First-principles data

We ran anisotropic Eliashberg theory in PBEsol on LaCoSi3 (space group I4mm) and found that its critical temperature within the anisotropic Migdal–Eliashberg formalism is 0.3 K.
Experimentally, AuGa2 (Fm-3m) has a superconducting temperature of 1.12 K (C1). When AuGa2 (space group Fm-3m) is calculated with anisotropic Eliashberg theory in PBEsol, the critical temperature within the anisotropic Migdal–Eliashberg formalism is 0.8 K.
When LiLa2Pb (space group Fm-3m) is calculated with anisotropic Eliashberg theory in PBEsol, the critical temperature within the anisotropic Migdal–Eliashberg formalism is 0.2 K.
We ran anisotropic Eliashberg theory in PBEsol on Ti2CN (space group R-3m) and found that its critical temperature within the anisotropic Migdal–Eliashberg formalism is 1.6 K.
We ran anisotropic Eliashberg theory in PBEsol on LiLuTl2 (space group P4/mmm) and found that its critical temperature within the anisotropic Migdal–Eliashberg formalism is 0.2 K.
In experiments on Nb2CS (P63/mmc), the superconducting temperature is 5 K (C content 0.8-1). When Nb2CS MAX phase is calculated with anisotropic Eliashberg theory in PBEsol, the critical temperature within the anisotropic Migdal–Eliashberg formalism is 5.2 K.
We ran anisotropic Eliashberg theory in PBEsol on Y2MgTlPb2 (space group Immm) and found that its critical temperature within the anisotropic Migdal–Eliashberg formalism is 0.2 K.
Experimentally, BaSn5 (P6/mmm) has a superconducting temperature of 4.4 K (roughly, by magnetisation and heat capacity, on a single crystal). When BaSn5 (space group P6/mmm) is calculated with anisotropic Eliashberg theory in PBEsol, the critical temperature within the anisotropic Migdal–Eliashberg formalism is 3.2 K.
We ran anisotropic Eliashberg theory in PBEsol on Ba4Hg2P (space group P4/mmm) and found that its critical temperature within the anisotropic Migdal–Eliashberg formalism is 1.2 K.
We ran anisotropic Eliashberg theory in PBEsol on Sc2TcRh (space group Fm-3m) and found that its critical temperature within the anisotropic Migdal–Eliashberg formalism is 0.7 K.
When Cu2SeS (space group P-4m2) is calculated with anisotropic Eliashberg theory in PBEsol, the critical temperature within the anisotropic Migdal–Eliashberg formalism is 1.8 K.
When Ba2PdCd (space group Amm2) is calculated with anisotropic Eliashberg theory in PBEsol, the critical temperature within the anisotropic Migdal–Eliashberg formalism is 0.2 K.
We ran anisotropic Eliashberg theory in PBEsol on ReBe4Si (space group F-43m) and found that its critical temperature within the anisotropic Migdal–Eliashberg formalism is 7.4 K.
When PbThTe (space group P4/nmm) is calculated with anisotropic Eliashberg theory in PBEsol, the critical temperature within the anisotropic Migdal–Eliashberg formalism is 0.0 K.
We ran anisotropic Eliashberg theory in PBEsol on ScPd3H (space group Pm-3m) and found that its critical temperature within the anisotropic Migdal–Eliashberg formalism is 0.0 K.
We ran anisotropic Eliashberg theory in PBEsol on MgAgSb (magnesium silver antimonide) (space group F-43m) and found that its critical temperature within the anisotropic Migdal–Eliashberg formalism is 0.0 K.
We ran anisotropic Eliashberg theory in PBEsol on TaNb (space group Cmmm) and found that its critical temperature within the anisotropic Migdal–Eliashberg formalism is 11.1 K.
We ran anisotropic Eliashberg theory in PBEsol on K2In7 (space group P-3m1) and found that its critical temperature within the anisotropic Migdal–Eliashberg formalism is 2.6 K.
Experiment gives YPd2Sn (Fm-3m) a superconducting temperature of 4.92 K (D0_3 (BiF3 type)). We ran anisotropic Eliashberg theory in PBEsol on YPd2Sn (space group Fm-3m) and found that its critical temperature within the anisotropic Migdal–Eliashberg formalism is 5.3 K.
We ran anisotropic Eliashberg theory in PBEsol on Rh3CdIn2 (space group P-3m1) and found that its critical temperature within the anisotropic Migdal–Eliashberg formalism is 0.0 K.
We ran anisotropic Eliashberg theory in PBEsol on Na2B3C3 (space group P-62m) and found that its critical temperature within the anisotropic Migdal–Eliashberg formalism is 67.3 K.
We ran anisotropic Eliashberg theory in PBEsol on Ni3InSnS2 (space group R-3m) and found that its critical temperature within the anisotropic Migdal–Eliashberg formalism is 0.0 K.
We ran anisotropic Eliashberg theory in PBEsol on LiMg2Zr (space group P-6m2) and found that its critical temperature within the anisotropic Migdal–Eliashberg formalism is 3.9 K.
In the lab, LaSi2 (I41/amd) shows a superconducting temperature of 2.3 K (from the heat capacity). We ran anisotropic Eliashberg theory in PBEsol on α-ThSi2-type lanthanum disilicide (space group I4_1/amd) and found that its critical temperature within the anisotropic Migdal–Eliashberg formalism is 2.2 K.